Eu3FeO6 (Cmc2_1, orthorhombic) was studied in r2SCAN, where its crystal density equals 7.16 g/cm^3, its decomposition energy (negative if stable) equals -6 meV/atom and its cohesive energy equals 5.63 eV atom⁻¹.

PbFeGaO4 (C2, monoclinic) was studied in r2SCAN+U, where its decomposition energy (negative if stable) equals 25 meV/atom.

Within HSE06, SrCoOSe (R3m, rhombohedral) is found to have a computed electronic band gap of 3.0 eV.

Cs2FeSbSe5 (C2/m, monoclinic) was studied in r2SCAN+rVV10, where its ΔHf equals -0.7 eV atom⁻¹.

Mn2P (F-43m, cubic) was studied in r2SCAN, where its ΔHf equals -0.3 eV atom⁻¹.

Within HSE06 under pressure (with r2SCAN+rVV10's cells and pressures), Cs2PdICl5 (I4mm) is found to have a derivative of the HSE06 energy gap with respect to ln V of 4.97 eV and a dE_g/d ln V of the lowest direct gap (HSE06) of 4.61 eV.

In experiments on LaNi2Al3 (Cmcm), the volume is 17.06 Å³/atom (diffraction). Within r2SCAN, LaNi2Al3 (P6/mmm) is found to have a volume per atom of 17 A^3/atom.

BaCuS2 (Cmce) was studied in r2SCAN, where its crystal density equals 5.05 g/cm^3, its decomposition energy (negative if stable) equals 83 meV/atom and its cohesive energy equals 4.24 eV atom⁻¹.